Simulation summary

RPBE predicts that trigonal Nb1 Se1 Te1 (P-3m1, trigonal) has a computed band gap of 0.00 eV.

GGA-PBE predicts that tetragonal Ga1 In1 N2 (P-4m2, tetragonal) (+2% [100] uniaxial strain) has a volume of 14.0 Å^3/atom.

HSE06@PBE gives tetragonal Ba2 O6 Sn1 Zr1 (P4/mmm, tetragonal) ((110) plane strained biaxially by -1.2%) a computed smallest direct gap of 5.638 eV. Experiment gives unstrained BaZr0.5Sn0.5O3 (alloy, Pm-3m) a band gap of 4.2 eV (UV-vis diffuse reflectance at room temperature).

GLLB-SC gives an ultrathin sheet of Bi1 Ga2 Sb1 Te6 (isotropic in-plane strain of +3%) a computed smallest direct gap of 1.186 eV.

GGA-PBEsol gives tetragonal Ba1 O6 Sr1 Ti2 (P4/mmm, tetragonal) ((001) plane strained biaxially by -1.5%) an average electron effective mass of 0.55 m₀.

GFN1-xTB (tight binding) gives Cu (Fm-3m) a volume of 14.0 Å^3/atom. In the lab, it shows a volume of 11.58 Å³/atom (diffraction).

GGA-PBEsol gives orthorhombic Co1 Fe1 Ni1 Pt1 (Pmmm, orthorhombic) ((010) plane strained biaxially by +2.4%) a N(E) within ~0.2 eV of EF of 0.744 states/eV per atom, an average band velocity magnitude at EF of 3.580 10⁵ m/s, a spin polarisation of the electronic states near the Fermi level of -42.48 %, a largest on-site spin moment of 2.867 μ_B, a strain energy per atom of 10.86 meV/atom and an average in-plane stress (tensile positive) of 5.748 GPa.

MACE-MPA-0 (machine-learned potential) gives monoclinic Li5 S5 Ta1 (C2/m, monoclinic) a G_Hill of 24.03 GPa, a polycrystalline Young's modulus (Hill) of 61.25 GPa, a ν_VRH of 0.274, a longitudinal wave velocity of the polycrystalline aggregate of 5.013 km s⁻¹, a speed of sound (shear waves, polycrystal) of 2.795 km s⁻¹ and a Debye temperature (elastic) of 350.6 K.

PBEsol+U gives monoclinic Ge1 O8 Si3 (C2, monoclinic) an average electron effective mass of 0.69 m₀.

GGA-PBE gives trigonal Al3 Ni1 Pt1 (P3m1, trigonal) a cell length a of 4.146 Å, a unit-cell edge length c of 5.086 Å, a volumetric mass density of 7.342 g/cm3, an average nearest-neighbor distance ⟨dNN⟩ of 2.489 Å, a shortest bond length from Al to its first coordination sphere of 2.461 Å and a longest Al bond length in the first coordination shell of 3.083 Å.

DFT-LDA gives orthorhombic Cd1 Mg6 O8 Zn1 (Cmmm, orthorhombic) a volume of 9.6 Å^3/atom.

r²SCAN gives RuRh (C2) a shortest bond length from Ru to its first coordination sphere of 2.645 Å and a longest Ru bond length in the first coordination shell of 2.713 Å.

GGA-PBE gives orthorhombic Co2 Fe1 Ni1 (Cmmm, orthorhombic) ((001) plane strained biaxially by -1.5%) a magnetic moment of 1.62 Bohr magnetons per atom.

MEAM (force field) predicts that Al ((001) plane strained biaxially by -1%) has a strain energy per atom of 0.728 meV/atom and an average in-plane stress (tensile positive) of -0.721 GPa.

HSE predicts that tetragonal Ca2 O6 Ti1 Zr1 (I4/m, tetragonal) (cell parameters taken from Sr2ZrTiO6) has a computed smallest direct gap of 4.203 eV.

PET-OMAD-S+D3(BJ) (machine-learned potential) predicts that monoclinic Al1 As3 Ga5 P3 (Pm, monoclinic) ((010) plane strained biaxially by +2.4%) has a volume of 21.5 Å^3/atom.

LAK predicts that monoclinic Al1 In5 Sb6 (Cm, monoclinic) (remark: doubtful: it includes the strain energy of another functional's geometry) has a ΔEf of -0.30 eV per atom.

PBEsol+D3 gives trigonal As2 Ca1 Cd2 (P-3m1, trigonal) ((0001) plane strained biaxially by -1%) a volume of 22.6 Å^3/atom. When unstrained As2 Ca1 Cd2 (P-3m1) is measured, the volume is 23.99 Å³/atom (diffraction).

PET-MAD-S 1.6 (machine-learned potential) gives rhombohedral Al3 As4 In2 N1 (R3m, rhombohedral) a volume of 22.3 Å^3/atom.

MACE-MPA-0 (machine-learned potential) gives YScInN3 (Imm2) a frequency of the lowest Γ-point optical mode (negative values denote imaginary frequencies) of 118.5 cm⁻¹.

vdW-DF-cx gives hexagonal Al1 Hf1 (P-6m2, hexagonal) a volume of 19.3 Å^3/atom.

r²SCAN predicts that monoclinic Cd1 Mg2 O6 Zn3 (Cm, monoclinic) (-2.25% axial strain along [001] at fixed cross-section) has a computed band gap of 1.67 eV.

GGA-PBE gives tetragonal Bi2 O2 Se1 (I4/mmm, tetragonal) (+1.5% [001] uniaxial strain) a strain energy per atom of 1.125 meV/atom and a σ (uniaxial, tension positive) of 1.494 GPa.

r²SCAN predicts that orthorhombic La1 O1 S1 (Cmce, orthorhombic) (+1.5% axial strain along [100] at fixed cross-section) has a frequency of the lowest Γ-point optical mode (negative values denote imaginary frequencies) of 100.5 cm⁻¹.

GGA-PBE gives trigonal Al1 Cu2 Ga1 S4 (P-3m1, trigonal) a volumetric mass density of 3.764 g/cm3, an average nearest-neighbor distance ⟨dNN⟩ of 2.222 Å, a cell length a of 3.609 Å, a unit-cell edge length c of 13.77 Å and an average distance from the S site to its 4 nearest neighbors of 2.377 Å.

GGA-PBEsol predicts that tetragonal Al4 La1 (I4/mmm, tetragonal) has a computed band gap of 0.00 eV.

GGA-PBEsol predicts that monoclinic Ge1 N4 Si2 (Pm, monoclinic) has a volume of 11.1 Å^3/atom.

GGA-PBE gives trigonal Cd2 Hg2 S3 Te1 (P3m1, trigonal) (remark: doubtful) a G_Hill of 11.94 GPa, a polycrystalline Young's modulus (Hill) of 32.92 GPa, a C11 of 60.32 GPa, a C12 of 43.80 GPa, a C13 of 30.40 GPa and a C33 of 77.62 GPa.

GGA-PBE gives Zr4V4W3Re (C2/m) (+2% uniaxial strain along [100]) a strain energy per atom of 2.926 meV/atom and a σ (uniaxial, tension positive) of 2.805 GPa.

HSE06@PBE predicts that trigonal C5 Si4 Sn1 (P3m1, trigonal) ((0001) plane strained biaxially by -0.75%) has a computed smallest direct gap of 3.374 eV.

PET-OMat-S (machine-learned potential) predicts that AlVN2H (P-6m2) has a frequency of the lowest Γ-point optical mode (negative values denote imaginary frequencies) of 135.3 cm⁻¹.

GGA-PBEsol predicts that orthorhombic C1 Nb2 Se1 (Imm2, orthorhombic) has a D(EF) of 0.220 states/eV per atom and an average band velocity magnitude at EF of 3.703 10⁵ m/s.